Simulation summary

Co3NiAlSi3 (Pm)
functional: r²SCAN+DMFT at 600 K with a fixed double counting, paramagnetic
paramagnetic DMFT band gap: 0.0 eV
effective mass enhancement from dynamical mean-field theory: 1.49
DMFT Sommerfeld coefficient C_el/T per formula unit: 19.5 mJ/(mol K²)
largest instantaneous local magnetic moment along one axis from DMFT: 1.32 μ_B
largest screened local moment along one axis from paramagnetic DMFT: 0.24 μ_B

MnNb2N3 (P63/mmc)
functional: r²SCAN
enthalpy of formation: -1.08 eV/atom

ZnScO (P4/nmm)
functional: r²SCAN
net magnetic moment μ: 0.00 μB per atom

Ti₃Mo₂Mn₄Al₃C₆ (Cmcm)
functional: PBEsol
atomic volume: 10.7 Å³/atom

NiHfS₃ (R3̄)
functional: r²SCAN+rVV10
net magnetic moment μ: 0.00 μB per atom

Y₃CuTe₅ (Cm), (133) slab
functional: r²SCAN
surface formation energy: 0.42 J m-2

CsTi₃Bi₃ (Immm)
functional: r²SCAN
atomic volume: 36.5 Å³/atom

Ti₂Mn₃Si (P6₃/mmc), double counting: fixed, bands: r2scan, kelvin: 600
functional: r²SCAN+DMFT at 600 K with a fixed double counting, paramagnetic
paramagnetic DMFT band gap: 0.0 eV
largest screened local moment along one axis from paramagnetic DMFT: 0.54 μ_B
largest instantaneous local magnetic moment along one axis from DMFT: 2.04 μ_B

KCrTe₂ (Fd3̄m)
functional: HSE06
calculated bandgap energy: 0.48 eV

Nb₄BN₂ (Cmcm)
functional: r²SCAN
atomic volume: 12.2 Å³/atom

CuWF₈ (P1̄)
functional: r²SCAN+rVV10
enthalpy of formation: -2.54 eV/atom

ordered Hg₀.₂Cd₀.₈S (I4̄)
functional: r²SCAN+rVV10
bulk elastic modulus: 63 GPa

Sc₂Ge (Cmcm)
functional: r²SCAN
atomic volume: 20.8 Å³/atom

TaSiN₃ (C2/m)
functional: r²SCAN
net magnetic moment μ: 0.00 μB per atom

HfTa₂N₄H₂ (R3̄m)
functional: PBEsol
calculated bandgap energy: 0.11 eV

Ba₃Sn₃N₄ (P2₁)
functional: r²SCAN
density ρ: 5.20 g/cm³
energy relative to the most stable decomposition products: 37 meV atom⁻¹
cohesive energy per atom: 4.09 eV/atom
density of states at the Fermi level: 0.19 per eV per atom

HfMn4P2 (P42/mnm)
functional: r²SCAN
density ρ: 8.48 g/cm³
energy relative to the most stable decomposition products: 59 meV atom⁻¹
cohesive energy per atom: 4.36 eV/atom
density of states at the Fermi level: 0.73 per eV per atom

rock-salt PbSe (Fm-3m)
functional: r²SCAN
atomic volume: 29.5 Å³/atom
experimental value: volume 28.67 Å³/atom (298 K, diffraction)

NaMn₃CrTe₅ (Ama2)
functional: r²SCAN
density ρ: 5.82 g/cm³
cohesive energy per atom: 3.15 eV/atom

LiCuS (F4̄3m)
functional: r²SCAN+rVV10
G-modulus: 46 GPa
Young's modulus (Y): 114 GPa

InSi (F4̄3m)
functional: r²SCAN
net magnetic moment μ: 0.00 μB per atom

Ba2RhTaO6 (Fm-3m)
functional: r²SCAN
net magnetic moment μ: 0.00 μB per atom

Cd9Sb4As2 (C2/m)
functional: HSE06+D3
atomic volume: 25.7 Å³/atom

Ta₂WSi (P4₂/nbc), (210) slab
functional: r²SCAN
surface formation energy: 2.91 J m-2

MnNi₄Be₂Ga (P4/mmm)
functional: r²SCAN
bulk elastic modulus: 176 GPa

RuSF₂ (Pc)
functional: r²SCAN+rVV10
atomic volume: 14.7 Å³/atom

CO2 (Ima2)
functional: HSE06
calculated bandgap energy: 6.01 eV

BaCr₂SnS₅ (P1̄)
functional: r²SCAN
atomic volume: 24.7 Å³/atom

Bi2CoSnO6 (R3)
functional: r²SCAN+U+rVV10
atomic volume: 13.2 Å³/atom

Y₄Cu₄O₉ (Pmm2)
functional: r²SCAN+U
calculated bandgap energy: 0.77 eV

PdTe7O15 (P1), (10-1) surface
functional: r²SCAN+rVV10
surface formation energy: 0.60 J m-2

Co₂Fe₆V₃O₁₆(PO₄) (C2)
functional: r²SCAN+U
density ρ: 4.17 g/cm³
energy relative to the most stable decomposition products: 43 meV atom⁻¹